First-principles data

[DFT (PBEsol)] CoV [Pm-3m], -1% [110] uniaxial strain: mass per unit volume = 7.848 g/cm³, mean distance to the closest neighbouring atom = 2.464 Å, shortest V–neighbor distance in the first coordination shell = 2.464 Å, longest V bond length in the first coordination shell = 2.479 Å, average strain perpendicular to the loading direction = 0.368 %
[r2SCAN+rVV10] Co3AuAl4 [P3m1]: mass per unit volume = 7.262 g/cm³, mean distance to the closest neighbouring atom = 2.530 Å, a-axis length = 2.764 Å, unit cell dimension c = 16.65 Å, average Au-site bond length (12 nearest neighbors) = 2.749 Å
[DFT (PBEsol)] SrAu2Se2 [C2/c]: mass per unit volume = 8.618 g/cm³, mean distance to the closest neighbouring atom = 2.623 Å, a-axis length = 5.482 Å, b-axis lattice constant = 14.87 Å, unit cell dimension c = 6.071 Å, conventional unit-cell parameter β = 95.19 degrees
[r2SCAN meta-GGA] CrAg2 [Cmcm] (remark: not the ground state): mass per unit volume = 8.604 g/cm³, mean distance to the closest neighbouring atom = 2.866 Å, a-axis length = 3.996 Å, b-axis lattice constant = 12.44 Å, unit cell dimension c = 4.157 Å, average Ag-site bond length (12 nearest neighbors) = 2.899 Å
[r2SCAN meta-GGA] VSb3N5 [Cm]: mass per unit volume = 5.744 g/cm³, mean distance to the closest neighbouring atom = 1.984 Å, a-axis length = 12.21 Å, b-axis lattice constant = 3.415 Å, unit cell dimension c = 8.748 Å, conventional unit-cell parameter β = 129.5 degrees
[r2SCAN meta-GGA] Mg4Sn3 [Immm], under 1 GPa pressure: mass per unit volume = 4.711 g/cm³, mean distance to the closest neighbouring atom = 3.107 Å, ΔV/V = -1.940 %
[HSE06 hybrid DFT] MgMn3Hg2Te6 [C2]: mass per unit volume = 5.561 g/cm³, mean distance to the closest neighbouring atom = 2.782 Å, a-axis length = 6.446 Å, b-axis lattice constant = 19.42 Å, unit cell dimension c = 6.470 Å, conventional unit-cell parameter β = 90.03 degrees
[r2SCAN meta-GGA] GeZr3SnO10 [R3m]: mass per unit volume = 6.524 g/cm³, mean distance to the closest neighbouring atom = 2.126 Å, a-axis length = 3.581 Å, unit cell dimension c = 42.98 Å, average Ge-site bond length (8 nearest neighbors) = 2.094 Å
[r2SCAN+rVV10] ordered Mo0.75W0.25S3 [Cm]: mass per unit volume = 3.700 g/cm³, mean distance to the closest neighbouring atom = 2.186 Å, a-axis length = 11.99 Å, b-axis lattice constant = 8.861 Å, unit cell dimension c = 8.220 Å, conventional unit-cell parameter β = 118.4 degrees
[r2SCAN meta-GGA] La2NiGaO6 [C2/m], AFM, alternating (001) planes: mass per unit volume = 7.161 g/cm³, mean distance to the closest neighbouring atom = 2.004 Å
[r2SCAN meta-GGA] In2Ge5 [R-3m]: mass per unit volume = 6.456 g/cm³, mean distance to the closest neighbouring atom = 2.881 Å, a-axis length = 4.714 Å, unit cell dimension c = 23.77 Å, average Ge-site bond length (14 nearest neighbors) = 3.215 Å
[DFT (PBEsol)] ZrPt2Ni [I4/mmm]: mass per unit volume = 14.90 g/cm³, mean distance to the closest neighbouring atom = 2.755 Å, a-axis length = 3.896 Å, unit cell dimension c = 7.933 Å, average Zr-site bond length (12 nearest neighbors) = 2.772 Å
[r2SCAN meta-GGA] Na2Co2TeO6 [C2/m] (remark: doubtful: the cells may differ in a second way, such as a distortion that only some of them made, so their differences needn't come from the stated change): mass per unit volume = 5.002 g/cm³, a-axis length = 5.486 Å, b-axis lattice constant = 8.645 Å, unit cell dimension c = 5.720 Å [experimental value: a = 5.332, b = 9.208, c = 5.807 Å (295 K, powder X-ray Rietveld refinement, on the paper's own axes)]
[rVV10] As3SeS2Cl3 [P1], P1 site ordering, fraction of unlike pairs = 53%: mass per unit volume = 3.510 g/cm³, mean distance to the closest neighbouring atom = 2.456 Å, a-axis length = 6.636 Å, b-axis lattice constant = 6.641 Å, unit cell dimension c = 12.32 Å
[DFT (PBEsol)] CrCo4Rh2Pd [P-4m2] (remark: doubtful): mass per unit volume = 10.46 g/cm³, mean distance to the closest neighbouring atom = 2.523 Å, a-axis length = 3.616 Å, unit cell dimension c = 7.283 Å, average Co-site bond length (12 nearest neighbors) = 2.563 Å
[r2SCAN meta-GGA] InBiSe2 [C2/c]: mass per unit volume = 7.006 g/cm³, mean distance to the closest neighbouring atom = 2.736 Å, a-axis length = 17.89 Å, b-axis lattice constant = 3.816 Å, unit cell dimension c = 6.915 Å, conventional unit-cell parameter β = 104.6 degrees
[HSE06 hybrid DFT] Be3ZnTe3S [Ima2]: mass per unit volume = 4.856 g/cm³, mean distance to the closest neighbouring atom = 2.309 Å, a-axis length = 7.851 Å, b-axis lattice constant = 7.903 Å, unit cell dimension c = 11.18 Å
[r2SCAN meta-GGA] ZrTe [P6_3mc]: mass per unit volume = 6.312 g/cm³, mean distance to the closest neighbouring atom = 2.858 Å, a-axis length = 3.747 Å, unit cell dimension c = 9.466 Å, min. NN distance for Zr = 2.858 Å
[r2SCAN meta-GGA] Cu4SrCS [P-6m2]: mass per unit volume = 5.294 g/cm³, mean distance to the closest neighbouring atom = 2.095 Å, a-axis length = 4.584 Å, unit cell dimension c = 6.652 Å, average distance from the Cu site to its first coordination shell = 2.746 Å
[DFT (PBEsol)] PbHg5Se6 [C2/m]: mass per unit volume = 9.848 g/cm³, mean distance to the closest neighbouring atom = 2.841 Å, a-axis length = 7.034 Å, b-axis lattice constant = 12.17 Å, unit cell dimension c = 7.034 Å, conventional unit-cell parameter β = 109.4 degrees
[r2SCAN meta-GGA] Nb2WHfO8 [Cmmm]: mass per unit volume = 7.874 g/cm³, mean distance to the closest neighbouring atom = 2.002 Å, a-axis length = 6.953 Å, b-axis lattice constant = 6.976 Å, unit cell dimension c = 5.880 Å, average Hf-site bond length (6 nearest neighbors) = 2.127 Å
[r2SCAN meta-GGA] Pd2AuIn [P4_2/mmc]: mass per unit volume = 12.95 g/cm³, mean distance to the closest neighbouring atom = 2.785 Å, a-axis length = 6.665 Å, unit cell dimension c = 6.058 Å, average In-site bond length (14 nearest neighbors) = 2.976 Å
[r2SCAN meta-GGA] LaAuSe2 [Pc]: mass per unit volume = 6.485 g/cm³, mean distance to the closest neighbouring atom = 2.689 Å, a-axis length = 4.628 Å, unit cell dimension c = 7.396 Å, conventional unit-cell parameter β = 128.0 degrees, average distance from the Se site to its first coordination shell = 2.810 Å
[r2SCAN meta-GGA] CrAg3 [I4/mmm]: mass per unit volume = 9.161 g/cm³, mean distance to the closest neighbouring atom = 2.869 Å, a-axis length = 4.138 Å, unit cell dimension c = 7.954 Å, average Ag-site bond length (12 nearest neighbors) = 2.888 Å
[r2SCAN meta-GGA] In5GeS4 [I4/m]: mass per unit volume = 5.741 g/cm³, mean distance to the closest neighbouring atom = 2.724 Å, a-axis length = 8.944 Å, unit cell dimension c = 5.605 Å, average In-site bond length (6 nearest neighbors) = 2.822 Å
[r2SCAN meta-GGA] Cd3GeS3Te [Amm2]: mass per unit volume = 4.989 g/cm³, mean distance to the closest neighbouring atom = 2.586 Å, a-axis length = 4.164 Å, b-axis lattice constant = 9.436 Å, unit cell dimension c = 10.74 Å, average Ge-site bond length (6 nearest neighbors) = 2.969 Å
[r2SCAN meta-GGA] MoNbCo2Si4 [P-4m2]: mass per unit volume = 6.796 g/cm³, mean distance to the closest neighbouring atom = 2.477 Å, a-axis length = 3.503 Å, unit cell dimension c = 8.346 Å, average Mo-site bond length (12 nearest neighbors) = 2.613 Å
[r2SCAN meta-GGA] NiPtCo6 [P4/nmm]: mass per unit volume = 11.01 g/cm³, mean distance to the closest neighbouring atom = 2.492 Å, a-axis length = 3.600 Å, unit cell dimension c = 14.14 Å, average Co-site bond length (12 nearest neighbors) = 2.531 Å
[r2SCAN meta-GGA] ordered In0.2Ga0.8P0.8Sb0.2 [R3m]: mass per unit volume = 4.628 g/cm³, mean distance to the closest neighbouring atom = 2.392 Å, a-axis length = 4.014 Å, unit cell dimension c = 49.31 Å, average Ga-site bond length (4 nearest neighbors) = 2.434 Å
[DFT (PBEsol)] Pd3InSn2 [P6/mmm]: mass per unit volume = 9.275 g/cm³, mean distance to the closest neighbouring atom = 2.748 Å, a-axis length = 5.609 Å, unit cell dimension c = 4.413 Å, average Pd-site bond length (10 nearest neighbors) = 2.777 Å
[r2SCAN meta-GGA] VAg8 [I4/mmm]: mass per unit volume = 9.755 g/cm³, mean distance to the closest neighbouring atom = 2.888 Å, a-axis length = 8.698 Å, unit cell dimension c = 4.112 Å, average Ag-site bond length (12 nearest neighbors) = 2.903 Å
[r2SCAN meta-GGA] B7P4Sb3 [R3m]: mass per unit volume = 4.658 g/cm³, mean distance to the closest neighbouring atom = 2.026 Å, a-axis length = 3.436 Å, unit cell dimension c = 59.07 Å, average B-site bond length (4 nearest neighbors) = 2.109 Å